{"formula": "Fe7SnAl4", "sg": "P-3m1", "case": "on the lattice of Fe7GaAl4", "xc": "PBEsol+DMFT", "largest long-lived d-shell local moment in the paramagnetic state [Bohr magnetons]": 1.534, "maximum short-time (τ = 0) d-shell moment [Bohr magnetons]": 2.195, "effective mass enhancement": 3.507}
{"formula": "Hf2V3Co", "sg": "R-3m", "case": "at 15 GPa", "xc": "DFT (PBEsol)", "cell volume per atom [A^3/atom]": 14.0}
{"formula": "UGe2", "sg": "Cmmm", "case": "(100) biaxial strain, ε = +1.5%", "xc": "DFT-LDA", "magnetic moment [μ_B/atom]": 0.49, "expt.": "unstrained UGe2 (orthorhombic, ferromagnetic, Cmmm): saturation moment per atom 0.4667 μB"}
{"formula": "CoV5Si2", "sg": "P-4m2", "xc": "M06-SX", "calculated E_gap [eV]": 0.00}
{"formula": "Cu4Ni3Co", "sg": "P4mm", "xc": "EAM (force field)", "lowest ω_opt(Γ) (< 0 if imaginary) [1/cm]": 134.3}
{"formula": "Mo3S4Te2", "sg": "P3m1", "xc": "r2SCAN+D3(BJ)", "lattice constant a [angstrom]": 3.279, "c lattice constant [angstrom]": 20.02, "mass density [g cm⁻³]": 5.981, "average nearest-neighbor distance [angstrom]": 2.513, "distance from molybdenum to the closest atom in its first coordination shell [angstrom]": 2.427, "first-shell Mo bond distance (max.) [angstrom]": 2.684}
{"formula": "NiF3", "sg": "Pm-3m", "xc": "LDA+U", "DOS within ~0.2 eV of E_F [states/eV per atom]": 0.255, "mean magnitude of the group velocity on the Fermi surface [10⁵ m/s]": 3.584}
{"formula": "ScYNa2Te4", "sg": "P2/m", "xc": "WC", "remark": "doubtful: it includes the strain energy of another functional's geometry", "ΔE_f [eV per atom]": -1.27}
{"formula": "AuAg2K3As2", "sg": "P2_1/m", "xc": "r2SCAN meta-GGA", "ΔE_f [eV per atom]": -0.50}
{"formula": "GaIr3C", "sg": "Pm-3m", "xc": "AM05", "DOS within ~0.2 eV of E_F [states/eV per atom]": 0.759}
{"formula": "Co3Sc6AsP2", "sg": "C2", "case": "P = 2.5 GPa", "xc": "r2SCAN meta-GGA", "cell volume per atom [A^3/atom]": 16.4}
{"formula": "In2AuNi2", "sg": "P3m1", "xc": "SevenNet-0 (machine-learned potential)", "cell volume per atom [A^3/atom]": 17.4}
{"formula": "W2Pt2AlCu", "sg": "P21/m", "case": "-3% biaxial strain in the (001) plane", "xc": "LDA (VWN)", "DOS within ~0.4 eV of E_F [states/eV per atom]": 0.465}
{"formula": "CuIrHf", "sg": "Cmcm", "xc": "SevenNet-0 (machine-learned potential)", "cell volume per atom [A^3/atom]": 16.2}
{"formula": "CsPbBr3", "sg": "P4/mbm", "case": "-3% uniaxial strain along [001]", "xc": "DFT (PBEsol)", "cell volume per atom [A^3/atom]": 38.8, "expt.": "unstrained CsPbBr3 (Pnma): volume 39.66 Å³/atom (293 K, diffraction)"}
{"formula": "6H-ZnS", "case": "(10-10) biaxial strain, ε = -1%", "xc": "r2SCAN meta-GGA", "cell volume per atom [A^3/atom]": 19.3, "expt.": "unstrained ZnS (16-layer polytype, P63mc): volume 19.78 Å³/atom (diffraction)"}
{"formula": "MnFe3Ni12", "sg": "P4/mmm", "xc": "DFT (PBEsol)", "cell volume per atom [A^3/atom]": 10.7}
{"formula": "WZrTe4", "sg": "Cmm2", "xc": "rev-vdW-DF2", "cell volume per atom [A^3/atom]": 27.8}
{"formula": "LiH3NBr", "sg": "P21", "xc": "DD-RSH-CAM", "calculated E_gap [eV]": 7.83}
{"formula": "rhombohedral double perovskite TaBiBa2O6", "xc": "HSE06 hybrid DFT", "remark": "doubtful: the cell's symmetry or starting geometry may have kept it from a lower structure", "distance from barium to the closest atom in its first coordination shell [angstrom]": 2.714, "first-shell Ba bond distance (max.) [angstrom]": 2.714}
{"formula": "MnCdSSe", "sg": "Pmm2", "case": "ferromagnetic (010) planes stacked antiferromagnetically", "xc": "DFT (PBEsol)", "maximum local spin moment [Bohr magnetons]": 4.084, "energy relative to the FM-initialized state [meV per Mn atom]": -191.9}
{"formula": "Re2Nb2S5Te3", "sg": "P3m1", "case": "(0001) in-plane biaxial strain of +2%, no out-of-plane cell relaxation", "xc": "DFT-LDA", "DOS within ~0.4 eV of E_F [states/eV per atom]": 0.749}
{"formula": "SnZn3Si2O8", "sg": "C2/m", "xc": "DFT (PBEsol)", "lowest photon energy hν with α ≥ 10 μm⁻¹ [eV]": 2.598, "spectral reflectance at 589 nm [%]": 15.56, "index of refraction at 589 nm": 2.303, "absorption index k at 589 nm": 0.000, "index of refraction at 193 nm": 2.015, "absorption index k at 193 nm": 0.763}
{"formula": "Mg5ZnSe3Te3", "sg": "P3m1", "xc": "DFT (PBEsol)", "cell volume per atom [A^3/atom]": 28.8}